Experimentally, unstrained CuCl (F-43m) has a hole mass of 1.8 m_e (single crystal). With r²SCAN+D3(BJ), we obtain for wurtzite CuCl (space group P63mc) (+0.8% uniaxial strain along [1-100]) a reciprocal of the direction-averaged inverse hole effective mass of 1.151 m_e, an energy difference ΔE with respect to the unstrained lattice of 0.096 meV per atom and an applied uniaxial stress (σ > 0 for tension) of 0.191 GPa.
With PET-OMAD-S (machine-learned potential), we obtain for antifluorite Mg$_{2}$Ge an average volume per atom of 21.4 Å3/atom.
With DFT (LDA), we obtain for Ge$_{3}$Se$_{2}$S$_{4}$ (space group P-1) a computed lowest direct band-gap energy E$_{dir}$ of 0.386 eV.
With PET-OMat-S (machine-learned potential), we obtain for GeSc$_{2}$TeS$_{3}$ (space group Imm2) (+2.4% biaxial strain parallel to (001)) an average volume per atom of 24.0 Å3/atom.
Measurements on CaCuP (hexagonal, planar Cu-P sheets, P63/mmc) find an optical gap of 2.5 eV (film, optical transmission and reflection). With optB88-vdW, we obtain for CaCuP (space group P63/mmc) (+1% biaxial strain in the (0001) plane, other dimensions held) a computed VBM–CBM gap of 0.00 eV.
As measured, RbBr (Fm-3m) has a = 6.889 Å (fcc, 298 K) and a density of 3.35 g/cm³ (single crystal, 300 K). With DFT-PBEsol, we obtain for rock-salt RbBr (space group Fm-3m) a cell length a of 6.847 Å, a ρ of 3.421 g/cm³ and a mean distance to the closest neighbouring atom of 3.424 Å.
With DFT (LDA), we obtain for ZrSi$_{3}$C$_{4}$ (space group P3m1) a reciprocal of the direction-averaged inverse hole effective mass of 0.198 m_e.
Measurements on BaNiS2 (P4/nmm) find a volume of 21.82 Å³/atom (diffraction). With DFT-r2SCAN, we obtain for BaNiS$_{2}$ (space group P4/nmm) an average volume per atom of 21.8 Å3/atom.
As measured, NbO2 (I41/a) at ambient pressure has a volume of 11.69 Å³/atom (diffraction). With PET-OMat-S (machine-learned potential), we obtain for rutile NbO$_{2}$ (under 6 GPa pressure) an average volume per atom of 12.0 Å3/atom.
With r²SCAN+D3(BJ), we obtain for TaWSe$_{2}$Te$_{2}$ (space group P3m1) an enthalpy of formation of -0.47 eV/atom.
Calculations on LiMg$_{2}$Ag (space group Fm-3m) (+0.75% axial strain in the [111] direction) with DFT-PBE yield an average volume per atom of 18.7 Å3/atom.
Calculations on rutile MoO2 (space group P42/mnm) (at 5 GPa) with DFT-PBE yield a total magnetic moment per atom of 0.66 μB per atom.
With CHGNet 0.3.0 (machine-learned potential), we obtain for Nowotny–Juza LiZnN (+1.6% biaxial strain parallel to (110)) a min. optical phonon freq. at Γ (imag. as negative) of 219.8 cm⁻¹.
Calculations on InGa2Al3N6 (space group Cm) (+2.4% biaxial strain in the (010) plane) with PET-OMat-S (machine-learned potential) yield an average volume per atom of 12.2 Å3/atom.
Calculations on fluorite-type Al$_{2}$Cu (space group Fm-3m) with PBE+D3(BJ) (remark: without LO-TO splitting) yield a top zone-centre optical mode of 294 cm⁻¹.
With DFT-PBE, we obtain for TiGeO$_{4}$ (space group Cmmm) a ρ of 5.022 g/cm³, a mean distance to the closest neighbouring atom of 1.924 Å, a cell length a of 6.458 Å, a unit-cell parameter b of 6.488 Å, a c lattice constant of 2.912 Å and an average Ti-site bond length (6 nearest neighbors) of 1.964 Å.